DFT results

At the r2SCAN+rVV10 level, Tl4SnTe3 (I4/mcm) shows a cell volume per atom of 31.7 Å³ per atom. Experiment gives it a volume of 31.84 Å³/atom (diffraction).
At the r2SCAN+rVV10 level, TiMnAuP (Pm) shows a cell volume per atom of 15.9 Å³ per atom.
According to DFT-r2SCAN, ScFeRh2 (Fm-3m) has a cell volume per atom of 14.8 Å³ per atom.
At the DFT-r2SCAN level, HfAl3Si (Cmcm) shows a cell volume per atom of 16.3 Å³ per atom.